DFT results

When a (001)-oriented surface of tetragonal AgIn2AsSe2 (space group I-4m2) is calculated with r2SCAN+rVV10, the E_vac − E_VBM is 5.34 eV.
When tetragonal Li2ZnGeS4 (space group I-42m) is calculated with r2SCAN meta-GGA, the density is 2.95 g/cm3, the decomposition energy ΔEd (compound minus competing phases) is 20 meV/atom and the cohesive energy Ec is 3.56 eV per atom. Measurements on Li2ZnGeS4 (α, orthorhombic) find a density of 2.922 g/cm³ (X-ray density).
We ran r2SCAN meta-GGA on orthorhombic Gd2CoSn4 (space group Amm2) (remark: the magnetic order is undecided) and found that its largest site-resolved magnetic moment is 7.19 μ_B, its μ_0M_s is 0.00 T and its magnitude of the spin polarization at the Fermi level is 0.00 %.
When NiAs-type MnSe (space group P63/mmc) is calculated with r2SCAN meta-GGA, the shear modulus of elasticity is 33 GPa and the Young modulus is 86 GPa.
When Ba3Ga4O9 (space group P-1) is calculated with r2SCAN meta-GGA, the bulk elastic modulus is 77 GPa.
When chalcopyrite cadmium tin arsenide is calculated with HSE06 hybrid DFT, the computed minimum vertical gap between the valence and conduction bands is 0.21 eV. In experiments on CdSnAs2 (I-42d), the band gap is 0.26 eV (chalcopyrite, 0 K).
When the (130) surface of Cs4InI5 (space group I4) is calculated with r2SCAN+rVV10, the E_surf is 0.13 J/m^2.
We ran r2SCAN meta-GGA on tetragonal TbRh2Ge2 (space group I4/mmm) and found that its bulk elastic modulus is 146 GPa.
We ran HSE06 hybrid DFT on CaZn2N2 (space group P-3m1) and found that its computed bandgap energy is 1.95 eV. As measured, CaZn2N2 (P-3m1) has a band gap of 1.9 eV (crystalline CaZn2N2, powder, 300 K, optical absorption).
We ran PBEsol+DMFT at 600 K with a fixed double counting on trigonal diiron silicide (space group P-3m1) and found that its spectral weight on magnetic ions normalised to the total at the poorer edge of the DMFT energy gap, assigned 0 if there is no gap or a broad band sets it is 0.00 % and its DMFT lasting moment m averaged over the Fe sites is 0.81 μ_B.
When trigonal GdAuTe2 (space group P3m1) is calculated with r2SCAN meta-GGA, the E_form is -0.97 eV per atom.
We ran DFT (PBEsol) on delta-Ni3Sb and found that its V/N is 12.4 Å³/atom. In experiments on Ni3Sb (Pmmn), the volume is 13.02 Å³/atom (diffraction).
We ran r2SCAN meta-GGA on orthorhombic Sr2CuNiN2 (space group Pmmm) and found that its E_form is -0.58 eV per atom.
We ran PBEsol+DMFT at 600 K with a fixed double counting, paramagnetic on tetragonal PrMn2Si2 (space group I4/mmm) (remark: 4f levels left out; 4f moments left out) and found that its DMFT bandgap Eg in the PM phase is 0.0 eV, its largest equal-time local moment along one axis in DMFT is 3.25 μ_B and its largest long-lived local moment along one axis in paramagnetic DMFT is 2.93 μ_B.
When beta-silver telluride (space group P21/c) is calculated with r2SCAN meta-GGA, the density is 8.25 g/cm3, the decomposition energy ΔEd (compound minus competing phases) is 8 meV/atom, the cohesive energy Ec is 2.76 eV per atom and the density of states at the Fermi level is 0.01 per eV per atom. Experiment gives it a density of 8.4 g/cm³ (hessite) and a cohesive energy of 2.82 eV per atom (heats of formation).
When tetragonal Li2BaSiTe4 (space group I-42m) is calculated with r2SCAN meta-GGA, the net magnetization is 0.00 Bohr magnetons per atom.
When hexagonal LiZnSb (space group P63mc) is calculated with r2SCAN meta-GGA, the net magnetization is 0.00 Bohr magnetons per atom.
We ran r2SCAN meta-GGA on a (111)-oriented surface of orthorhombic BaSbF5 (space group Pbcm) and found that its E_surf is 0.34 J/m^2.
We ran r2SCAN meta-GGA on tetragonal Hf5Te4 (space group I4/m) and found that its net magnetization is 0.00 Bohr magnetons per atom.
When a (110)-oriented surface of tetragonal Ga2SiTe (space group I-42d) is calculated with r2SCAN+rVV10, the E_vac − E_VBM is 4.97 eV.
When ZrP2 (space group Pnma) is calculated with r2SCAN meta-GGA, the E_form is -1.08 eV per atom.
When pyrochlore Y2Hf2O7 (space group Fd-3m) is calculated with r2SCAN meta-GGA, the V/N is 13.0 Å³/atom.
We ran AFQMC on cohesion (with the RPA's size correction) on zincblende beryllium selenide and found that its AFQMC cohesive energy is 4.10 eV per atom and its proportion of the cohesion energy arising from correlation effects is 29 %. Experiment gives BeSe (F-43m) a cohesive energy of 725 kJ/mol (heats of formation).
When orthorhombic CuGaSeS (space group I212121) is calculated with r2SCAN meta-GGA, the shear modulus of elasticity is 35 GPa and the Young modulus is 92 GPa.